Computed values

Task: estimate the r2SCAN+rVV10 result for beta-LiPb (Pm-3m) (remark: doubtful; without LO-TO splitting).
Answer: maximum zone-center phonon frequency (no LO-TO splitting) 334 cm-1

Task: estimate the PBEsol+D4 result for trigonal Te (-4.5% uniaxial deformation along [1-100]) (remark: without LO-TO splitting).
Answer: maximum zone-center phonon frequency (no LO-TO splitting) 126 cm-1
When unstrained Te (P3121) is measured, the highest zone-centre phonon is 141.2 cm⁻¹ (powder, Raman).

Q: What does PET-OMat-S (machine-learned potential) give for Bi<sub>2</sub>V<sub>3</sub>Sc<sub>3</sub> (Amm2) (remark: without LO-TO splitting)?
A: The maximum zone-center phonon frequency (no LO-TO splitting) is 255 cm-1.

Q: What does PBEsol give for WCuO<sub>3</sub> (Pm-3m) (remark: without LO-TO splitting)?
A: The maximum zone-center phonon frequency (no LO-TO splitting) is 676 cm-1.

Task: estimate the PET-OMAD-S+D3(BJ) (machine-learned potential) result for YAlO<sub>3</sub> (P3m1) (remark: without LO-TO splitting).
Answer: maximum zone-center phonon frequency (no LO-TO splitting) 718 cm-1

Task: estimate the PET-OMat-S (machine-learned potential) result for VFe2 (P-3m1) (remark: without LO-TO splitting).
Answer: maximum zone-center phonon frequency (no LO-TO splitting) 272 cm-1

Task: estimate the PET-MAD-S 1.6 (machine-learned potential) result for ordered In<sub>0.5</sub>Ga<sub>0.5</sub>P (P3m1) (remark: without LO-TO splitting).
Answer: maximum zone-center phonon frequency (no LO-TO splitting) 352 cm-1
In experiments on In0.5Ga0.5P (alloy, F-43m), the highest zone-centre phonon is 372 cm⁻¹ (infrared transmission).

Q: What does EAM (force field) give for Ni<sub>4</sub>Pd<sub>2</sub>Co<sub>3</sub>Fe<sub>3</sub> (Cm) (remark: without LO-TO splitting)?
A: The maximum zone-center phonon frequency (no LO-TO splitting) is 283 cm-1.

Q: What does MACE-MPA-0 (machine-learned potential) give for Cu<sub>2</sub>GeO<sub>2</sub> (C2/c) (remark: without LO-TO splitting)?
A: The maximum zone-center phonon frequency (no LO-TO splitting) is 528 cm-1.

Q: What does LDA give for α-Ti (P6<sub>3</sub>/mmc) (remark: without LO-TO splitting)?
A: The maximum zone-center phonon frequency (no LO-TO splitting) is 211 cm-1.

Q: What does r2SCAN give for β-brass (CuZn) (Pm-3m) (remark: without LO-TO splitting)?
A: The maximum zone-center phonon frequency (no LO-TO splitting) is 206 cm-1.

Task: estimate the r2SCAN result for WTa (Cmmm) (remark: without LO-TO splitting).
Answer: maximum zone-center phonon frequency (no LO-TO splitting) 195 cm-1

Q: What does PBEsol give for cubic TiSrO<sub>3</sub> (Pm-3m) ((001) in-plane biaxial strain of +1.5%) (remark: without LO-TO splitting)?
A: The maximum zone-center phonon frequency (no LO-TO splitting) is 536 cm-1.
As measured, unstrained TiSrO3 (cubic perovskite, Pm-3m) has a highest zone-centre phonon of 544 cm⁻¹ (single crystal, 300 K, infrared ellipsometry).

Q: What does PET-OMAD-S (machine-learned potential) give for HfTa<sub>4</sub>C<sub>5</sub> (C2/m) (remark: without LO-TO splitting)?
A: The maximum zone-center phonon frequency (no LO-TO splitting) is 674 cm-1.

Task: estimate the PET-OMat-S (machine-learned potential) result for Mg<sub>2</sub>Pt (Fm-3m) (remark: without LO-TO splitting).
Answer: maximum zone-center phonon frequency (no LO-TO splitting) 268 cm-1

Task: estimate the PBEsol result for wurtzite MgTe (P6<sub>3</sub>mc) ((0001) in-plane biaxial strain of -3.6%) (remark: without LO-TO splitting).
Answer: maximum zone-center phonon frequency (no LO-TO splitting) 282 cm-1

Q: What does SevenNet-0 (machine-learned potential) give for MgAlCH (P4/mmm) (remark: doubtful: it relaxed to a cell whose proportions differ from the given one's by over 8%; without LO-TO splitting)?
A: The maximum zone-center phonon frequency (no LO-TO splitting) is 1109 cm-1.

Task: estimate the PBEsol result for ZrSiO<sub>4</sub> (F-43m) ((110) in-plane biaxial strain of -1.5%) (remark: without LO-TO splitting).
Answer: maximum zone-center phonon frequency (no LO-TO splitting) 1060 cm-1
In experiments on unstrained ZrSiO4 (zircon, tetragonal, I41/amd), the highest zone-centre phonon is 1008 cm⁻¹ (Raman spectroscopy).

Task: estimate the PBEsol result for Ga<sub>3</sub>AlPb<sub>4</sub>Si<sub>4</sub>H<sub>4</sub> (P3m1) (remark: without LO-TO splitting).
Answer: maximum zone-center phonon frequency (no LO-TO splitting) 1214 cm-1

Task: estimate the PBE result for IrRh (P4/mmm) (-0.75% biaxial strain in the (001) plane) (remark: without LO-TO splitting).
Answer: maximum zone-center phonon frequency (no LO-TO splitting) 208 cm-1

Task: estimate the MACE-MPA-0 (machine-learned potential) result for ZrAl<sub>2</sub>SrO<sub>6</sub> (P-3m1) (remark: without LO-TO splitting).
Answer: maximum zone-center phonon frequency (no LO-TO splitting) 915 cm-1

Q: What does PBE+D3(BJ) give for hexagonal H<sub>2</sub>CdO<sub>2</sub> (-1% uniaxial deformation along [0001]) (remark: without LO-TO splitting)?
A: The maximum zone-center phonon frequency (no LO-TO splitting) is 3683 cm-1.
Experimentally, unstrained H2CdO2 (P-3m1) has a highest zone-centre phonon of 3607 cm⁻¹ (powder, infrared absorption).

Q: What does PBEsol give for Al<sub>2</sub>GaScN<sub>4</sub> (P-42m) (at 5 gigapascals) (remark: without LO-TO splitting)?
A: The maximum zone-center phonon frequency (no LO-TO splitting) is 718 cm-1.

Q: What does PET-OMat-S (machine-learned potential) give for MoW<sub>3</sub>Ta<sub>2</sub>N<sub>6</sub> (P3m1) (remark: without LO-TO splitting)?
A: The maximum zone-center phonon frequency (no LO-TO splitting) is 693 cm-1.

Task: estimate the r2SCAN result for WS<sub>3</sub> (P4/nmm) (remark: without LO-TO splitting).
Answer: maximum zone-center phonon frequency (no LO-TO splitting) 541 cm-1

Task: estimate the LDA result for LaGa2 (P6/mmm) (remark: without LO-TO splitting).
Answer: maximum zone-center phonon frequency (no LO-TO splitting) 254 cm-1

Q: What does MACE-MPA-0 (machine-learned potential) give for Hf2ZrCrN4 (Pmm2) (remark: without LO-TO splitting)?
A: The maximum zone-center phonon frequency (no LO-TO splitting) is 534 cm-1.

Task: estimate the PBEsol result for MoNbN<sub>2</sub> (P-6m2) (at 10 gigapascals) (remark: without LO-TO splitting).
Answer: maximum zone-center phonon frequency (no LO-TO splitting) 613 cm-1

Q: What does non-SCC DFTB+LJ (tight binding) give for a sheet of MoS2 (+1.6% uniaxial strain in its plane, at right angles to a shortest lattice vector, other dimensions held) (remark: without LO-TO splitting)?
A: The maximum zone-center phonon frequency (no LO-TO splitting) is 720 cm-1.

Q: What does SevenNet-l3i5 (machine-learned potential) give for Sn<sub>2</sub>Au<sub>2</sub>Li<sub>2</sub>Sb<sub>3</sub>As (Fmm2) (remark: without LO-TO splitting)?
A: The maximum zone-center phonon frequency (no LO-TO splitting) is 241 cm-1.

Task: estimate the PBEsol result for cotunnite (PbCl<sub>2</sub>) (-0.8% uniaxial deformation along [100]) (remark: without LO-TO splitting).
Answer: maximum zone-center phonon frequency (no LO-TO splitting) 219 cm-1

Task: estimate the PET-MAD-S 1.6 (machine-learned potential) result for NbW<sub>2</sub>TiSi<sub>4</sub> (Pmm2) (remark: doubtful: it relaxed to a cell whose proportions differ from the given one's by over 8%; without LO-TO splitting).
Answer: maximum zone-center phonon frequency (no LO-TO splitting) 445 cm-1